Simulation summary

Within PBEsol, the point defect Er_Nb in ilmenite-type lithium niobate (space group R3̄) (on 1 of 8 sublattice sites) is found to have a highest spin moment of any atom of 3.142 Bohr magnetons.

Within PBEsol, NpOS (space group P4/nmm) is found to have a highest spin moment of any atom of 2.657 Bohr magnetons.

Within HSE06, MnTe₂S₆ (space group C2/m) is found to have a highest spin moment of any atom of 3.428 Bohr magnetons.

Within r²SCAN, CaMo₂O₄ (space group Imma) is found to have a highest spin moment of any atom of 1.677 Bohr magnetons.

Within PBEsol, the point defect Hᵢ⁰ in CrAsSe (space group P2₁3) (24 atoms per supercell) (remark: doubtful: the result may have an error that comes from the set-up or the analysis) is found to have a highest spin moment of any atom of 2.850 Bohr magnetons.

BaSrCuSi2O7 (space group P21) was studied in AM05+U, where its highest spin moment of any atom equals 0.771 Bohr magnetons.

The (100) surface of Cs4RuO4 (space group I4/m) (12.8 Å film) was studied in r²SCAN (remark: not the ground state), where its highest spin moment of any atom equals 1.151 Bohr magnetons.

Within HSE06, Sc₄VFe₃O₁₂ (space group P1̄) is found to have a highest spin moment of any atom of 4.146 Bohr magnetons.

BaMnGa3 (space group P4/mmm) was studied in r²SCAN, where its highest spin moment of any atom equals 2.632 Bohr magnetons.

Tl₂ReCl₂Br₄(001) surface (space group C2/m) (d_slab = 11.8 Å) was studied in HSE06 (remark: not the ground state), where its highest spin moment of any atom equals 2.096 Bohr magnetons.

Within PBEsol, a (100) surface slab of Ir₂CoNi (≈7 Å thick, Co → Fe substitution at the outermost Co sites) is found to have a highest spin moment of any atom of 2.924 Bohr magnetons.

zircon-type gadolinium vanadate was studied in r²SCAN, where its highest spin moment of any atom equals 6.751 Bohr magnetons.

gadolinium sesquichloride (space group C2/m) was studied in r²SCAN, where its highest spin moment of any atom equals 7.042 Bohr magnetons. In experiments on Gd2Cl3 (phase not stated), the ordered moment is 5.5 μB (single crystal, for Gd, Gd1 site (octahedra bases), not saturated at 14.5 K, neutron diffraction).

Within r²SCAN+D3(BJ), RuInI6 (space group C2) is found to have a highest spin moment of any atom of 0.742 Bohr magnetons.

Within BEEF-vdW, BaNi₂P₂O₈ (space group R3̄) (remark: not the ground state) is found to have a highest spin moment of any atom of 1.602 Bohr magnetons. In the lab, it shows an ordered moment of 2 μB (for Ni, 4.2 K, neutron diffraction).

chromia(010) surface (space group Immm) (d_slab = 3.9 Å) was studied in PBEsol+U (remark: not the ground state), where its highest spin moment of any atom equals 2.997 Bohr magnetons.